compound & symmetry & system & theory & remark & result & experiment \\
\hline
InTi$_3$(111) surface & Pm$\bar{3}$m & d$_{slab}$ = 9.5 Å & r²SCAN+SOC & - & mean density of states in a window of roughly ±0.2 eV centred on E$_F$ 1.401 states/eV per atom & - \\
VTa$_4$N$_5$ & P$\bar{6}$m2 & neutral vanadium-site vacancy, supercell size: 40 atoms, reference: pure elements & r²SCAN+D3(BJ) & - & defect formation enthalpy ΔH$_f$ 4.26 eV & - \\
IrZnLa$_2$O$_6$(010) surface & P2$_1$/c & d$_{slab}$ = 5.7 Å & HSE12s & - & largest on-site spin moment 0.558 μB & - \\
Ti4MoCo3 & P4/mmm & (110) surface, 6.4 Å film & HSE06 & - & theoretical band gap 0.00 eV & - \\
AgCNS & Pnnm & Se incorporated on the N sublattice, doped with 25% selenium & MS-B86bl & - & theoretical occupied-unoccupied gap 0.536 eV & - \\
Zn$_4$WHf & F$\bar{4}$3m & neutral antisite W on the Hf sublattice, supercell size: 24 atoms, reference: pure elements & PBEsol & - & defect formation enthalpy ΔH$_f$ 1.08 eV & - \\
Mn$_5$La$_2$B$_4$ & Fmmm & - & BEEF-vdW & - & magnetization M 0.83 μB/atom & - \\
SnCaLi & P$\bar{6}$m2 & - & WC & - & mean density of states in a window of roughly ±0.2 eV centred on E$_F$ 0.382 states/eV per atom & - \\
BeSnCdSe$_3$ & P2$_1$/m & - & PET-OMat-S (machine-learned potential) & - & V/N 26.2 Å³/atom & - \\
GaIn$_6$Te$_4$Se$_3$ & Cm & S incorporated on the Se sublattice (site 3 of 3), on 1 of 9 sublattice sites & PET-OMAD-S (machine-learned potential) & doubtful & substitution energy E$_{sub}$ 0.04 eV & - \\
GaInN$_2$ & Pm & Zn incorporated on the In sublattice (site 2 of 3), on 1 of 6 sublattice sites & r²SCAN+SOC & doubtful: it includes the strain energy of another functional's geometry & substitution energy E$_{sub}$ 1.21 eV & - \\
Cu$_2$O$_3$(010) surface & Fdd2 & d$_{slab}$ = 11.9 Å & r²SCAN & - & theoretical lowest direct band-gap energy E$_{dir}$ 0.378 eV & - \\
IrMgRbCl$_6$ & P312 & neutral Rb self-interstitial, supercell size: 27 atoms, reference: pure elements & r²SCAN+D3(BJ)-ATM & - & defect formation enthalpy ΔH$_f$ -0.90 eV & - \\
GaTi$_3$C(101) surface & P4/mbm & d$_{slab}$ = 11.8 Å & PBEsol & - & work function Φ 3.47 eV & - \\
CuAg$_3$(100) surface & P4/nmm & d$_{slab}$ = 8.5 Å & mBEEF & doubtful & work function Φ 4.21 eV & - \\
ZrAg2In & Fm-3m & neutral Zr vacancy, 32-atom cell & r²SCAN-L & - & mean density of states in a window of roughly ±0.4 eV centred on E$_F$ 0.363 states/eV per atom & - \\
SnMgK$_2$Te$_4$ & I$\bar{4}$2m & - & SOGGA & - & lowest ω$_{opt}$(Γ) (< 0 if imaginary) 45.57 1/cm & - \\
Al$_9$Ni$_2$ & P2$_1$/c & - & LDA & - & mean density of states in a window of roughly ±0.4 eV centred on E$_F$ 0.330 states/eV per atom & - \\
RbNbCl6 & R-3m & (11-20) surface, 4.8 Å film & HSE12s & - & E$_{vac}$ − E$_{CBM}$ 4.84 eV & - \\
La2PtSi2 & C2/m & (010) surface, 6.4 Å film & PBEsol & - & mean density of states in a window of roughly ±0.2 eV centred on E$_F$ 0.842 states/eV per atom & - \\
Ag2CdSiS3Te & Cm & (010) surface, 11.8 Å film & optB88-vdW & - & E$_{vac}$ − E$_{CBM}$ 4.27 eV & - \\
MgNiO3 & Pnma & (001) surface, 9.7 Å film & HSE06 & - & theoretical lowest direct band-gap energy E$_{dir}$ 1.326 eV & - \\
Al$_9$CuMo$_2$ & P312 & neutral antisite Cu on the Mo sublattice (next to 12 Al), supercell size: 36 atoms, reference: pure elements & r²SCAN & - & defect formation enthalpy ΔH$_f$ 1.60 eV & - \\
NiRu$_5$ & R32 & - & PBEsol & - & elastic constant C$_{33}$ 630.4 GPa; elastic constant C$_{44}$ 134.4 GPa; ν$_{VRH}$ 0.283; aggregate compressional wave velocity V$_P$ 6.737 km s⁻¹; polycrystalline transverse sound velocity 3.706 km s⁻¹; elastic-constant Debye temperature T$_D$ 524.6 K & - \\
Cs2CeI6 & Fm-3m & (111) surface, 20.3 Å film & HSE06 & - & E$_{vac}$ − E$_{CBM}$ 4.47 eV & - \\
Al$_3$CoRhIr & P4mm & - & r²SCAN+rVV10 & - & mean density of states in a window of roughly ±0.2 eV centred on E$_F$ 0.204 states/eV per atom; electron spin polarization in an energy window around E$_F$ 42.14 %; largest on-site spin moment 0.681 μB & - \\
Ag$_2$B$_2$S$_3$Se & C2 & As incorporated on the S sublattice (site 2 of 2), on 1 of 12 sublattice sites & HSE06 & doubtful: it includes the strain energy of another functional's geometry & substitution energy E$_{sub}$ 1.67 eV & - \\
GaAlZnSiAs$_4$ & I$\bar{4}$ & - & rVV10 & - & hole effective mass m$_h$* harmonically averaged over directions 0.114 m_0; VRH shear modulus G 39.99 GPa; Young's modulus (Voigt–Reuss–Hill average) 99.10 GPa; highest Gamma-point phonon wavenumber of the calculated cell 362.6 1/cm; mixing energy relative to ZnGa$_2$SiAs$_4$ and ZnAl$_2$SiAs$_4$ in the I$\bar{4}$2m structure 1.076 meV atom⁻¹; ν$_{VRH}$ 0.239 & - \\
cubic perovskite FeSrO$_3$ & - & Rh incorporated on the Sr sublattice, on 1 of 7 sublattice sites & HSE06 & - & total magnetic moment per cell 29 μB; largest on-site spin moment 3.753 μB & - \\
Ga$_2$In$_3$Sb$_5$ & Cm & Ge incorporated on the Ga sublattice, on 1 of 6 sublattice sites & r²SCAN+D3(BJ)-ATM+SOC & - & theoretical occupied-unoccupied gap 0.000 eV & - \\
KNa2VSe4 & - & (100) film, about 11 Å thick (on the ordered crystal's own axes), with Te for the outermost Se & PBEsol & - & E$_{vac}$ − E$_{CBM}$ 4.78 eV & - \\
VS & P$\bar{6}$m2 & - & MACE-MPA-0 (machine-learned potential) & - & V/N 13.0 Å³/atom & VS (P63/mmc): volume 14.21 Å³/atom (diffraction) \\